SevenNet-l3i5 (machine-learned potential) gives intermetallic Fe3Co2Pd5 [C2/m, no. 12] a ΔEf of -0.06 eV/atom.

LDA predicts that Se1 Te2 Zn3 [C2/m, no. 12] has a ΔEf of -0.24 eV/atom.

r2SCAN predicts that ordered Ge2.5Si0.5N4 [R-3m, no. 166] (remark: doubtful: it includes the strain energy of another functional's geometry) has a ΔEf of -0.26 eV/atom.

PW91 gives Ba2 O6 Sb1 Ta1 [Fm-3m, no. 225] a ΔEf of -2.66 eV/atom.

PBE gives intermetallic CoIr [P-3m1, no. 164] (remark: doubtful: it includes the strain energy of another functional's geometry) a ΔEf of 0.07 eV/atom.

revTPSS predicts that ordered In0.75Ga0.25As [R3m, no. 160] (remark: doubtful: it includes the strain energy of another functional's geometry) has a ΔEf of -0.19 eV/atom.

PBE gives CsCl-type TiCu (remark: doubtful: it includes the strain energy of another functional's geometry) a ΔEf of -0.05 eV/atom. Measurements on TiCu (P4/nmm) find a formation enthalpy of -22.2 kJ/mol, or -0.115 eV/atom (powder, calorimetry).

PBEsol predicts that C1 Si3 [Cm, no. 8] has a ΔEf of 0.34 eV/atom.